DFT results

[DFT-PBEsol] LaPd₂P₂ (space group I4/mmm): lattice constant a = 4.156 angstrom, unit-cell parameter c = 9.889 angstrom, density ρ = 8.042 g/cc, mean nearest-neighbour (NN) spacing = 2.523 angstrom, distance from palladium to the closest atom in its first coordination shell = 2.474 angstrom, distance from palladium to the furthest atom in its first coordination sphere = 2.474 angstrom; vs expt.: a = 4.188, c = 9.857 Å
[DFT-PBEsol] Fe₂Pt₃Ni₃ (space group P4̄m2), -2% biaxial strain in the (001) plane: lattice constant a = 3.603 angstrom, unit-cell parameter c = 7.610 angstrom, density ρ = 14.67 g/cc, mean nearest-neighbour (NN) spacing = 2.548 angstrom, distance from platinum to the closest atom in its first coordination shell = 2.548 angstrom, distance from platinum to the furthest atom in its first coordination sphere = 2.686 angstrom
[DFT-PBEsol] RuWO₅ (space group Amm2), +1.5% biaxial strain in the (100) plane: lattice constant a = 3.721 angstrom, unit-cell edge length b = 3.963 angstrom, unit-cell parameter c = 12.46 angstrom, density ρ = 6.595 g/cc, mean nearest-neighbour (NN) spacing = 1.889 angstrom, distance from oxygen to the closest atom in its first coordination shell = 1.800 angstrom
[DFT-PBE] LaPdGa6 (space group P4/mmm): lattice constant a = 4.432 angstrom, unit-cell parameter c = 7.998 angstrom, density ρ = 7.016 g/cc, mean nearest-neighbour (NN) spacing = 2.656 angstrom; vs expt.: a = 4.376, c = 7.923 Å (single crystal, single-crystal X-ray diffraction)